Calculated properties

Task: estimate the r2SCAN+U result for NiTiTeO6 (P-31c).
Answer: modulus of rigidity 72 GPa and modulus of elasticity 185 GPa

Task: estimate the DFT-r2SCAN result for CoGeS (P21/c).
Answer: modulus of rigidity 103 GPa and modulus of elasticity 247 GPa

Q: What does HSEsol give for Mg5Se4S (I-4m2)?
A: The theoretical Eg is 3.63 eV.

Q: What does DFT-HSE06 give for BaAl4O7 (C2/c)?
A: The theoretical Eg is 5.43 eV.

Q: What does r2SCAN with independent particles and HSE06's gap, where absorption reaches 1 per μm give for Ba3Sc2F12 (P4/mbm) (gap: HSE06, wavelength: 589, thickness: 500)?
A: The photon energy at which the absorption coefficient reaches 1 μm⁻¹ is 8.76 eV.

Task: estimate the anisotropic Eliashberg theory in r2SCAN result for Zr2O (P312).
Answer: anisotropic Eliashberg Tc (r2SCAN, with any spin-orbit correction) 4.0 K

Task: estimate the DFT-r2SCAN result for La3B2N3 (P2/m).
Answer: crystallographic density Dx 6.31 g/cm3, energy relative to the most stable decomposition products 30 meV atom⁻¹, cohesive energy of the solid 6.14 eV per atom and N(EF) 0.20 per eV per atom

Task: estimate the Boltzmann equation in r2SCAN+rVV10 result for chalcopyrite cadmium silicon arsenide (I-42d).
Answer: r2SCAN BTE coherent share of κ_lat at 300 K 1.54 %, max-to-min anisotropy ratio of the phonon thermal conductivity at 300 K from r²SCAN BTE calculations 1.12, lowest principal lattice thermal conductivity at 300 K from the phonon Boltzmann equation with r2SCAN force constants 6.88 W/m-K, mean relative phonon linewidth at 300 K (dispersion-corrected r2SCAN) 1.0 % and isotropic average of the lattice thermal conductivity tensor at 300 K (Boltzmann transport, r2SCAN meta-GGA) 7.42 W/m-K

Task: estimate the r2SCAN+rVV10 result for Au2TeS2 (C2/m).
Answer: hyperbolic window width ΔE 0.00 eV, CIELAB chroma C*ab 2, perceptual lightness L* 76.6, CIELAB red–green component -1, yellowness (b*) -1 and minimum ħω_p over polarizations 3.00 eV

Q: What does DFT-r2SCAN give for thortveitite (Sc2Si2O7) (C2/m) (temperature: 300)?
A: The κL along the highest-κ direction at 300 K (r2SCAN, BTE) is 11.10 W/m-K, the Tr(κL)/3 of the isotopically pure material at 300 K (BTE, r2SCAN functional) is 10.07 W/m-K, the four-phonon scattering fraction for heat-carrying modes at 300 K from the Boltzmann transport equation with r2SCAN is 14.3 %, the Λ50 at 300 K (phonon BTE, r2SCAN) is 40.9 nm, the lattice contribution to the thermal conductivity along a at 300 K (Boltzmann transport, r2SCAN functional) is 10.02 W/m-K and the phonon thermal conductivity along b at 300 K from r²SCAN Boltzmann transport calculations is 9.32 W/m-K.
Measurements on it find a thermal conductivity of 9.3 W/(m K) (polycrystal, 295 K, steady-state thermoreflectance).

Task: estimate the r2SCAN+U result for NiGaW2O8 (Pc) (remark: without scattering by spins).
Answer: r2SCAN+U phonon thermal conductivity in the a direction at 300 K from Boltzmann transport theory 7.80 W/m-K, κ_lat,b (300 K, BTE, r²SCAN+U) 5.10 W/m-K, c-axis lattice thermal conductivity at 300 K from the Boltzmann transport equation with r2SCAN+U 5.85 W/m-K, lattice thermal conductivity along the most conductive direction at 300 K (BTE, r2SCAN+U) 7.80 W/m-K and average lattice thermal conductivity of the isotopically pure crystal at 300 K (BTE, r2SCAN+U) 6.11 W/m-K

Task: estimate the r2SCAN+rVV10 result for Ca5In2Sb6 (Pbam).
Answer: total magnetic moment per atom 0.00 μB per atom

Q: What does DFT-r2SCAN give for ThBi (Pm-3m)?
A: The crystallographic density Dx is 11.84 g/cm3, the energy relative to the most stable decomposition products is 87 meV atom⁻¹, the cohesive energy of the solid is 4.75 eV per atom and the N(EF) is 0.51 per eV per atom.

Task: estimate the DFT-r2SCAN result for the (010) facet of magnesium metastannate (MgSnO3) (Pnma).
Answer: surface energy γ 1.37 J m⁻²

Task: estimate the r2SCAN+rVV10, Reuss's bound at 300 K result for Ca4Bi3 (I-43d).
Answer: r2SCAN+rVV10 bulk modulus (Reuss average) at 300 K 36.3 GPa

Q: What does DFT-r2SCAN give for Mo3B2 (P4/mbm)?
A: The crystallographic density Dx is 9.04 g/cm3, the energy relative to the most stable decomposition products is 19 meV atom⁻¹, the cohesive energy of the solid is 6.24 eV per atom and the N(EF) is 0.47 per eV per atom.
In the lab, it shows a density of 9.08 g/cm³ (X-ray density from lattice constants).

Task: estimate the DFT-r2SCAN result for La2Ga2Pb3 (C2/m).
Answer: heat of formation -0.51 eV per atom

Q: What does DFT-r2SCAN give for Ti2Al3 (P4/m)?
A: The average volume per atom is 15.9 Å³/atom.

Q: What does PBEsol, with the gap widened to HSE06's give for chalcopyrite magnesium germanium phosphide?
A: The high-frequency dielectric constant with the band gap corrected to the HSE06 value is 8.4 and the ε_static (Eg widened to the HSE06 value) is 10.8.

Task: estimate the G0W0@r2SCAN (with r2SCAN's spin-orbit coupling added) result for Ag2HgSiS4 (Pna21).
Answer: theoretical direct QP gap (G₀W₀+SOC) 2.06 eV and theoretical energy of the minimum direct gap above Eg in G₀W₀ with SO coupling 0.00 eV

Q: What does DFT-r2SCAN give for Y4BSe3 (R-3m)?
A: The modulus of rigidity is 40 GPa and the modulus of elasticity is 103 GPa.

Task: estimate the DFT-r2SCAN result for Ba2CrNbO6 (R-3m) (temperature: 300).
Answer: four-phonon scattering fraction for heat-carrying modes at 300 K from the Boltzmann transport equation with r2SCAN 9.8 % and Λ50 at 300 K (phonon BTE, r2SCAN) 24.8 nm

Task: estimate the DFT-r2SCAN result for Sr2FeAlPO3 (P4/nmm).
Answer: average volume per atom 14.2 Å³/atom

Task: estimate the DFT-r2SCAN result for AlV3O9 (C2/c).
Answer: average volume per atom 14.5 Å³/atom